Calculated properties

Task: estimate the r2SCAN+rVV10 result for HfMnCu2S4 in P21/m, monoclinic.
Answer: net magnetic moment μ 0.00 μB per atom

Task: estimate the r²SCAN result for Ni3CaGeO8 in R-3m, rhombohedral.
Answer: net magnetic moment μ 0.00 μB per atom

Q: What does r2SCAN+rVV10 give for Co2BPSe6 in P42nm, tetragonal?
A: The net magnetic moment μ is 0.00 μB per atom.

Q: What does r²SCAN give for Ta3TiN6 in Cm, monoclinic?
A: The net magnetic moment μ is 0.00 μB per atom.

Q: What does r²SCAN give for Li2Ba2Mn6P4OSe2 in I4/mmm?
A: The net magnetic moment μ is 0.00 μB per atom.

Q: What does r2SCAN+rVV10 give for TaYF8 in Pm-3m, cubic?
A: The net magnetic moment μ is 0.00 μB per atom.

Q: What does r²SCAN give for HfTiC in P4/mmm?
A: The net magnetic moment μ is 0.00 μB per atom.

Task: estimate the r²SCAN result for Sc3MoN4 in P2/c.
Answer: net magnetic moment μ 0.00 μB per atom

Q: What does r²SCAN give for Fe3Pd5 in Cmmm?
A: The net magnetic moment μ is 1.45 μB per atom.

Task: estimate the r²SCAN result for WAlSi2 in P42/mnm.
Answer: net magnetic moment μ 0.00 μB per atom

Q: What does r²SCAN give for VSr5Sb4 in P-1, triclinic?
A: The net magnetic moment μ is 0.02 μB per atom.

Q: What does r²SCAN give for CsClO4 in Pnma, orthorhombic?
A: The net magnetic moment μ is 0.00 μB per atom.

Task: estimate the PBEsol result for antiperovskite GaMn3C.
Answer: net magnetic moment μ 0.77 μB per atom
In experiments on GaMn3C (Pm-3m), the saturation moment per atom is 0.6622 μB (powder, in a saturating field, 4.2 K, high-field magnetisation).

Q: What does r²SCAN give for LaLuMgIn in F-43m?
A: The net magnetic moment μ is 0.00 μB per atom.

Q: What does r2SCAN+rVV10 give for Cu3NiCo2As3 in C2/m, monoclinic (remark: the magnetic order is undecided)?
A: The net magnetic moment μ is 0.08 μB per atom.

Task: estimate the r²SCAN result for FeCeC2 in Cc, monoclinic.
Answer: net magnetic moment μ 0.00 μB per atom